Lu2O2Te in P-3m1, +0.5% biaxial strain in the (10-10) plane by DD-RSH-CAM+SOC -> computed electronic band gap 1.0 eV
ZnGeN2 (zinc germanium dinitride) in No. 166, +1% biaxial strain in the (10-10) plane by HLE17 -> computed electronic band gap 1.3 eV [observed: unstrained ZnGeN2 (Pna21): band gap 3.2 eV (powder, diffuse reflectance at room temperature)]
Sn2Si3Ge3 in Pm by GFN1-xTB (tight binding) -> polycrystalline P-wave velocity 5.011 km s⁻¹, S-wave velocity of the polycrystalline material 2.528 km s⁻¹, Debye temperature derived from elastic moduli 288.3 K
HfNi2Cu in No. 119 by GGA-PBEsol -> lowest Γ-point phonon frequency excluding acoustic modes (imaginary reported as negative) 145.0 cm^-1, phonon-limited basal-plane resistivity at room temperature 5.840 μΩ-cm, 300 K lattice-scattering resistivity along c 13.01 μΩ-cm, total EPC strength λ 0.123, electron mean free path at room temperature 21.77 nm